fergusonite lutetium orthoniobate (C2/c, no. 15)
functional: DFT (r2SCAN)
volume: 11.9 Å³/atom

GaAuBi2 (R3m, no. 160), at 6 GPa
functional: hybrid DFT (HSE06)
density of states within about 0.2 eV of the Fermi level: 0.298 states/eV per atom
mean Fermi velocity: 9.379 10⁵ m/s

Sr2IrGe (R3m)
functional: DFT (PBEsol)
resistivity at 300 K: 33.4 μΩ cm

CsClF6 (R-3m, no. 166), -1% uniaxial strain along [11-20]
functional: DFT (PBEsol)
calculated smallest direct gap: 3.421 eV

Pt7Ni (Fm-3m, no. 225)
functional: PET-OMat-S (machine-learned potential)
longitudinal speed of sound in a polycrystal: 3.877 km/s
transverse speed of sound in a polycrystal: 1.666 km/s
elastic Debye temperature: 226.8 K

In3Al2P2As3 (Imm2, no. 44)
functional: MS0
calculated smallest direct gap: 1.113 eV

V5Ru (Cmmm), +0.75% biaxial strain in the (100) plane
functional: hybrid DFT (HSE06)
volume: 13.0 Å³/atom

WMo3Se7Te (P3m1, no. 156), at 4.5 GPa
functional: r2SCAN+D3(BJ)
lowest optical phonon at the zone centre (negative if imaginary): 24.75 cm⁻¹

TiGeO4 (I-4m2, no. 119), -2.4% biaxial strain in the (110) plane
functional: DFT (r2SCAN)
static dielectric constant: 16.4

Ir2PdGa3 (P4/mmm)
functional: PET-OMat-S (machine-learned potential)
remark: without LO-TO splitting
highest zone-center phonon: 239 cm-1

KZnP (P-6m2, no. 187)
functional: MACE-MPA-0+D3(BJ) (machine-learned potential)
volume: 24.0 Å³/atom
lab value: KZnP (P63/mmc): volume 24.48 Å³/atom (diffraction)

MgPdCuGa (F-43m, no. 216)
functional: DFT (PBEsol)
formation energy: -0.43 eV/atom

SrAg4P2 (R-3m, no. 166)
functional: HISS
remark: doubtful
calculated band gap: 0.21 eV

As3PSe6 (Pm, no. 6)
functional: rVV10
volume: 24.5 Å³/atom

Ga4InN5 (Immm, no. 71)
functional: r2SCAN+D3(BJ)
calculated band gap: 0.98 eV
lab value: In0.20Ga0.80N (alloy, P63mc): band gap 2.4 eV (film, 298 K, n-type, corrected for Fermi energy using interpolated electron mass, resonant Raman scattering)

CuAl4 (R-3m, no. 166)
functional: DFT (LDA)
volume: 14.7 Å³/atom